Calculated properties

[PET-OMAD-S (machine-learned potential)] monoclinic ordered PbGe1.5Si1.5 in #8: formation energy = 0.20 eV/atom
[r²SCAN] hexagonal InMnO3 in #194, non-spin-polarized (remark: doubtful: it includes the strain energy of another functional's geometry): energy relative to the ferromagnetic start = 2264 meV per Mn atom
[GGA-PBE] tetragonal Ca2TiTaO6 in #123: density of states within about 0.2 eV of the Fermi level = 0.221 states/eV per atom
[r²SCAN] Sn2CGe in P3m1: density of states within about 0.2 eV of the Fermi level = 0.181 states/eV per atom, mean Fermi velocity = 3.942 10⁵ m/s
[DFT-LDA] Cu2InGaO4 in P-3m1: volume = 11.9 Å³/atom
[MACE-MPA-0+D3(BJ) (machine-learned potential)] SiO2 in I41/amd: volume = 8.8 Å³/atom [experimental value: SiO2 (P3221): volume = 12.54 Å³/atom (diffraction)]
[MACE-MPA-0 (machine-learned potential)] monoclinic Ag2AuSn in #6: volume = 19.5 Å³/atom
[GGA-PBE] Ag3Cu3Sn2 in R3m: volume = 17.1 Å³/atom